Calculated properties

Calculations on ordered Hf₀.₅Ti₀.₅Zn₂Al (No. 187) with BLYP yield a density of electronic states g(E) within roughly 0.2 eV on either side of the Fermi level of 0.716 states/eV per atom.
Calculations on As₃BN₄ (No. 215) with LAK yield a calculated bandgap energy of 0.00 eV.
Calculations on KBaAs (No. 216) with SCAN (remark: doubtful) yield a hole effective mass mh* harmonically averaged over directions of 1.272 m0.
With evGW@r²SCAN, we obtain for HfSi₃C₄ (No. 115) a calculated bandgap energy of 1.38 eV.
With DFT-PBEsol, we obtain for ZrSc7As4 (I-42m) a C33 of 221.6 GPa, a C44 of 58.61 GPa, a Voigt-Reuss-Hill Poisson ratio ν_VRH of 0.240, a polycrystalline P-wave velocity of 5.887 km s⁻¹, a polycrystalline transverse sound velocity of 3.445 km s⁻¹ and a Debye temperature from elastic wave velocities of 424.0 K.
Calculations on AlB2-type zirconium boride (-2.4% uniaxial deformation along [1-100]) with DFT-r2SCAN yield a V/N of 10.1 Å3/atom. Experimentally, unstrained ZrB2 (P6/mmm) has a volume of 10.18 Å³/atom (diffraction).
With DFT-r2SCAN, we obtain for Mo₃TiC₂Sn₂ (No. 156) a V/N of 14.8 Å3/atom.
Calculations on Pt₉AlGa₂ (No. 164) with DFT-r2SCAN yield a density of electronic states g(E) within roughly 0.4 eV on either side of the Fermi level of 0.575 states/eV per atom, an ω_max(Γ) of the simulation cell of 227.7 1/cm and a ΔE_mix vs. Pm-3m Pt₃Al and Pm-3m Pt₃Ga of 0.364 meV atom⁻¹.
With revPBE0, we obtain for LiZrRhGe (F-43m) a calculated direct band gap of 3.295 eV.
With r²SCAN0, we obtain for In₂AlPSb₂ (No. 8) (P = 1 GPa) a calculated direct band gap of 1.931 eV.
Calculations on Ti₄P₅ (No. 87) with DFT-PBEsol yield a C33 of 285.6 GPa, a C44 of 43.86 GPa, a Voigt-Reuss-Hill Poisson ratio ν_VRH of 0.253, a polycrystalline P-wave velocity of 7.002 km s⁻¹, a polycrystalline transverse sound velocity of 4.027 km s⁻¹ and a Debye temperature from elastic wave velocities of 528.7 K.
With DFT-r2SCAN, we obtain for NbZn₂Mg (No. 123) a basal-plane ρe-ph at 300 K of 17.70 micro-ohm cm, a c-axis resistivity due to electron-phonon scattering at 300 K of 11.88 micro-ohm cm, a λep of 0.201 and an electron mean free path at 300 K of 10.77 nm.
Calculations on zinc-blende Si₀.₅Ge₀.₅ ([001]–[110] shear strain: +1.2%) with GFN1-xTB (tight binding) yield a frequency of the lowest Γ-point optical mode (negative values denote imaginary frequencies) of 329.3 1/cm.
With SCAN+rVV10, we obtain for Mg₂BeHgTe₄ (No. 111) a V/N of 30.3 Å3/atom.
Calculations on Fr₂PtH₂ (No. 139) with DFT-PBEsol yield a V/N of 26.0 Å3/atom.
Calculations on SrAlGaS₄ (No. 23) with DFT-HSE06 yield a ΔEf of -1.45 eV per atom.
Calculations on Al₄N₃P (No. 8) with DFT (LDA) yield an electron effective mass of 0.29 m0.
Calculations on c-trizirconium tetranitride with r²SCAN+D3(BJ) yield a V/N of 11.0 Å3/atom. When Zr3N4 (I-43d) is measured, the volume is 10.94 Å³/atom (diffraction).
Calculations on Zr₄NiPd (No. 97) with MACE-MPA-0 (machine-learned potential) yield a bulk modulus B0 of 116 GPa.
Calculations on LaCoCd₅ (No. 123) (lattice fixed to that of LaCoIn₅) with DFT-PBEsol yield a magnetic moment per atom of 0.18 μ_B/atom.
Calculations on TaMo₈ (No. 139) ([001]–[100] shear strain: +2.25%) with DFT-HSE06 yield a density of electronic states g(E) within roughly 0.2 eV on either side of the Fermi level of 0.392 states/eV per atom, a strain energy of 2.345 meV atom⁻¹ and a τ of 2.307 GPa.
Calculations on Hf2Ti2SSe7 (P3m1) (-1% biaxial strain in the (0001) plane) with r²SCAN+D3(BJ) yield a V/N of 22.9 Å3/atom.
With DFT-HSE06, we obtain for Sc₃Ga (No. 221) (remark: without LO-TO splitting) a highest phonon wavenumber at q = 0 (without LO–TO splitting) of 266 1/cm.
Calculations on Zn₃Ga₂O₆ (No. 160) with DFT-PBEsol (remark: doubtful) yield a direction-averaged optical dielectric constant of 4.702, an average lattice thermal conductivity at 300 K of 10.08 W/m·K, a phonon thermal conductivity perpendicular to the c-axis at 300 K of 11.21 W/m·K, a κL,c(300 K) of 7.821 W/m·K, an average lattice thermal conductivity of the isotopically pure crystal at 300 K of 10.37 W/m·K and an orientationally averaged refractive index in the long-wavelength limit of 2.168.
With DFT-PBEsol, we obtain for Ag5Sn (C2) a bulk modulus B0 of 108 GPa.
Calculations on Na2SnF6 (P-31m) (on the lattice of Na2TiF6) with DFT-PBEsol yield a calculated bandgap energy of 5.36 eV.
With PET-OMat-S (machine-learned potential), we obtain for Ba₂Sr₄Se₃Te₃ (No. 12) a Voigt–Reuss–Hill shear modulus of 20.68 GPa, a Young's modulus (Voigt–Reuss–Hill average) of 51.65 GPa, an ω_max(Γ) of the simulation cell of 138.2 1/cm, a ΔE_mix vs. R-3m Ba₂SeTe and R-3m Sr₂SeTe of 12.66 meV atom⁻¹, a Voigt-Reuss-Hill Poisson ratio ν_VRH of 0.249 and a polycrystalline P-wave velocity of 3.629 km s⁻¹.
Calculations on InGa₅Se₆ (No. 8) with HSE06+D3(BJ) yield a calculated bandgap energy of 1.97 eV.
Calculations on SrPtSi₃ (No. 107) with OFR2 yield a V/N of 18.4 Å3/atom.
Calculations on In7P3AsSb3 (R3m) with PET-MAD-S 1.6+D3(BJ) (machine-learned potential) (remark: metallic, and in good metals electrons carry most of the heat; the lattice part leaves out scattering by electrons, so may be too high) yield a frequency of the lowest Γ-point optical mode (negative values denote imaginary frequencies) of 22.93 1/cm, an average lattice thermal conductivity at 300 K of 8.642 W/m·K, a phonon thermal conductivity perpendicular to the c-axis at 300 K of 9.529 W/m·K, a κL,c(300 K) of 6.867 W/m·K and an average lattice thermal conductivity of the isotopically pure crystal at 300 K of 8.670 W/m·K.
With G0W0+BSE, we obtain for Mg₂HfO₄ (No. 12) an Eb^exc of the direct-exciton ground state of 0.758 eV, a lowest optically allowed excitonic transition energy of 5.324 eV and a n(589 nm) with excitonic effects of 1.812.
With SOGGA, we obtain for Zr₂TiAu (No. 123) a V/N of 19.2 Å3/atom.